Computed values

Within PBEsol, Zr2N2O (space group C2/m) is found to have a calculated direct band gap of 1.811 eV.
Within LDA, the (1 1 0) Ca<sub>2</sub>PtPd surface (space group Fm-3m, No. 225) (9.7-Å-thick slab) (remark: doubtful) is found to have a density of states within about 0.2 eV of the Fermi energy of 0.351 states/eV per atom.
Within PBEsol, the (0 1 0) Ca<sub>6</sub>Zn<sub>5</sub>Ga surface (space group Cmmm, No. 65) (7.6-Å-thick slab) is found to have a surface energy σ of 0.8 J m-2.
A neutral K vacancy in K3AuSe2 (space group R-3c) (24-atom cell) was studied in PBEsol, where its calculated largest energy gap near the Fermi level equals 2.168 eV and its calculated E<sub>gap</sub> (HOMO-LUMO) equals 0.000 eV.
Within PET-MAD-S 1.6 (machine-learned potential), Ba<sub>2</sub>Na<sub>2</sub>SeSF<sub>2</sub> (space group Imma, No. 74) is found to have a K<sub>0</sub> of 40 GPa.
Sn substituting for Ni (site 1 of 2) in BaNi4O8 (space group R-3m) (1 in 8) was studied in HSE06, where its total spin moment m<sub>s</sub> of the cell equals 4 μ_B.
P substituting for Te (site 2 of 2) in WMo2Se2Te4 (space group P-6m2) (1 in 16) was studied in HSE06 (remark: doubtful: it includes the strain energy of another functional's geometry), where its ΔE<sub>sub</sub> equals 0.7 eV.
A neutral vacancy on the Ni sublattice (site 2 of 4) in Ni<sub>3</sub>Fe (space group Cm, No. 8) (Ni-rich environment, 32 atoms per supercell) was studied in PBEsol, where its energy of formation equals 1.8 eV.
A B atom occupying a C lattice site (site 6 of 6) in ordered Ge<sub>1.5</sub>Si<sub>2.5</sub>C<sub>3</sub> (space group P1, No. 1) (site fraction 1/12) was studied in mBEEF (remark: doubtful: it includes the strain energy of another functional's geometry), where its ΔE<sub>sub</sub> equals -0.3 eV.
Sn<sub>2</sub>Pb<sub>3</sub>SeTe<sub>4</sub> (space group I4/mmm, No. 139) was studied in r2SCAN, where its lattice parameter a equals 4.531 Å, its lattice parameter c equals 32.00 Å, its ρ equals 7.322 g/cm³, its mean nearest-neighbour (NN) spacing equals 3.155 Å and its mean interatomic distance between lead and its 6 nearest neighbouring atoms equals 3.218 Å.
Within PBEsol, a Ca atom occupying a Mg lattice site (4-fold site) in Mg<sub>6</sub>YAg<sub>4</sub> (space group P-6m2, No. 187) (site fraction 1/18) is found to have a density of states within about 0.4 eV of the Fermi energy of 0.459 states/eV per atom.
the (0 0 1) Mg<sub>2</sub>GeSi<sub>2</sub>O<sub>8</sub> surface (space group C2/m, No. 12) (15.2-Å-thick slab) was studied in optB88-vdW, where its ionization energy equals 6.8 eV.
Within HSEsol, the (10-10) TiNi<sub>2</sub>Si<sub>6</sub> surface (space group P-3m1, No. 164) (9.6-Å-thick slab) is found to have a work function of 5.0 eV.
Within HSE06, an O atom occupying a C lattice site (site 2 of 3) in Ti<sub>4</sub>W<sub>4</sub>C<sub>5</sub> (space group R3m, No. 160) (site fraction 1/10) is found to have a density of states within about 0.4 eV of the Fermi energy of 0.360 states/eV per atom.
Within HSE06, Hf substituting for Gd in Gd2Sn2O7 (space group Fd-3m) (1 in 8) is found to have a calculated largest energy gap near the Fermi level of 4.132 eV and a calculated E<sub>gap</sub> (HOMO-LUMO) of 0.000 eV. As measured, undoped Gd2Sn2O7 (Fd-3m) has a band gap of 4.9 eV (experimental value quoted from Pei et al.).
A B atom occupying an In lattice site (site 2 of 2) in In<sub>2</sub>GaAl<sub>3</sub>As<sub>6</sub> (space group P3m1, No. 156) (site fraction 1/8) was studied in HSE06, where its calculated largest energy gap near the Fermi level equals 1.168 eV and its calculated E<sub>gap</sub> (HOMO-LUMO) equals 1.168 eV.